First-principles data

We ran r2SCAN on Ni4Cu3 (I4/mmm) (remark: metallic, and in good metals electrons carry most of the heat) and found that its ratio of bulk modulus to shear modulus is 2.35, its longitudinal wave velocity is 5.70 km s⁻¹, its transverse sound velocity is 2.97 km s⁻¹, its average sound speed v_avg is 3.33 km s⁻¹, its TD is 447 K and its κ_min is 1.3 W/mK.
We ran r2SCAN on Mn3CoB4 (Pm) (remark: metallic, and in good metals electrons carry most of the heat) and found that its ratio of bulk modulus to shear modulus is 1.48, its longitudinal wave velocity is 8.54 km s⁻¹, its transverse sound velocity is 5.09 km s⁻¹, its average sound speed v_avg is 5.63 km s⁻¹, its TD is 833 K and its κ_min is 2.6 W/mK.
When strontium magnesium niobate (Sr3MgNb2O9) (P-3m1) is calculated with r2SCAN, the ratio of bulk modulus to shear modulus is 1.67, the longitudinal wave velocity is 7.14 km s⁻¹, the transverse sound velocity is 4.12 km s⁻¹, the average sound speed v_avg is 4.57 km s⁻¹, the TD is 581 K and the κ_min is 1.6 W/mK.
When MgCoZn12 (C2/m) is calculated with r2SCAN (remark: metallic, and in good metals electrons carry most of the heat), the ratio of bulk modulus to shear modulus is 2.27, the longitudinal wave velocity is 4.51 km s⁻¹, the transverse sound velocity is 2.37 km s⁻¹, the average sound speed v_avg is 2.65 km s⁻¹, the TD is 326 K and the κ_min is 0.88 W/mK.
We ran r2SCAN on MgHgS2 (Pna21) and found that its ratio of bulk modulus to shear modulus is 3.37, its longitudinal wave velocity is 4.07 km s⁻¹, its transverse sound velocity is 1.88 km s⁻¹, its average sound speed v_avg is 2.12 km s⁻¹, its TD is 218 K and its κ_min is 0.52 W/mK.
When ScRh6SiAs3 (P-6m2) is calculated with r2SCAN (remark: metallic, and in good metals electrons carry most of the heat), the ratio of bulk modulus to shear modulus is 2.98, the longitudinal wave velocity is 5.69 km s⁻¹, the transverse sound velocity is 2.74 km s⁻¹, the average sound speed v_avg is 3.08 km s⁻¹, the TD is 373 K and the κ_min is 1.0 W/mK.
When C20H14F4I2N4O2 (P-1) is calculated with r²SCAN+rVV10, the ratio of bulk modulus to shear modulus is 2.44, the longitudinal wave velocity is 3.15 km s⁻¹, the transverse sound velocity is 1.62 km s⁻¹, the average sound speed v_avg is 1.82 km s⁻¹, the TD is 241 K and the κ_min is 0.70 W/mK.
We ran r²SCAN+rVV10 on Zr4GeTe4 (C2/m) (remark: metallic, and in good metals electrons carry most of the heat) and found that its ratio of bulk modulus to shear modulus is 1.45, its longitudinal wave velocity is 4.05 km s⁻¹, its transverse sound velocity is 2.42 km s⁻¹, its average sound speed v_avg is 2.68 km s⁻¹, its TD is 269 K and its κ_min is 0.56 W/mK.
Measurements on CO2 (Pa-3) find a longitudinal speed of sound of 2.9 km/s (80 K, sound velocity measurement by Yamashita and Kato), a transverse speed of sound of 1.65 km/s (80 K, sound velocity measurement by Yamashita and Kato) and a Debye temperature of 140 K (solid, calorimetric, from low-temperature heat capacity). When carbon dioxide-I is calculated with r²SCAN+rVV10, the ratio of bulk modulus to shear modulus is 2.04, the longitudinal wave velocity is 3.40 km s⁻¹, the transverse sound velocity is 1.85 km s⁻¹, the average sound speed v_avg is 2.06 km s⁻¹, the TD is 258 K and the κ_min is 0.70 W/mK.
We ran r2SCAN on Nb3VIr4 (P2/m) (remark: metallic, and in good metals electrons carry most of the heat) and found that its ratio of bulk modulus to shear modulus is 2.43, its longitudinal wave velocity is 5.32 km s⁻¹, its transverse sound velocity is 2.74 km s⁻¹, its average sound speed v_avg is 3.07 km s⁻¹, its TD is 368 K and its κ_min is 0.97 W/mK.
We ran r²SCAN+rVV10 on Ba4TeSe3 (Pmmm) and found that its ratio of bulk modulus to shear modulus is 1.72, its longitudinal wave velocity is 3.67 km s⁻¹, its transverse sound velocity is 2.10 km s⁻¹, its average sound speed v_avg is 2.33 km s⁻¹, its TD is 207 K and its κ_min is 0.39 W/mK.
We ran r²SCAN+rVV10 on Tm(OH)2Cl (Pnma) and found that its ratio of bulk modulus to shear modulus is 1.70, its longitudinal wave velocity is 4.48 km s⁻¹, its transverse sound velocity is 2.57 km s⁻¹, its average sound speed v_avg is 2.85 km s⁻¹, its TD is 380 K and its κ_min is 1.1 W/mK.
When Ca3Zn3Ga (C2/m) is calculated with r2SCAN (remark: metallic, and in good metals electrons carry most of the heat), the ratio of bulk modulus to shear modulus is 1.87, the longitudinal wave velocity is 4.32 km s⁻¹, the transverse sound velocity is 2.41 km s⁻¹, the average sound speed v_avg is 2.69 km s⁻¹, the TD is 278 K and the κ_min is 0.61 W/mK.
When CaNi2(P2O7)2 (P1) is calculated with r²SCAN+U, the ratio of bulk modulus to shear modulus is 1.79, the longitudinal wave velocity is 5.93 km s⁻¹, the transverse sound velocity is 3.36 km s⁻¹, the average sound speed v_avg is 3.73 km s⁻¹, the TD is 488 K and the κ_min is 1.4 W/mK.
When calcium pyroborate (Ca2B2O5) (P21/c) is calculated with r2SCAN, the ratio of bulk modulus to shear modulus is 2.26, the longitudinal wave velocity is 7.20 km s⁻¹, the transverse sound velocity is 3.80 km s⁻¹, the average sound speed v_avg is 4.25 km s⁻¹, the TD is 555 K and the κ_min is 1.6 W/mK.
We ran r2SCAN on Ca6PdAg5 (Cmmm) (remark: metallic, and in good metals electrons carry most of the heat) and found that its ratio of bulk modulus to shear modulus is 2.48, its longitudinal wave velocity is 3.61 km s⁻¹, its transverse sound velocity is 1.85 km s⁻¹, its average sound speed v_avg is 2.07 km s⁻¹, its TD is 212 K and its κ_min is 0.48 W/mK.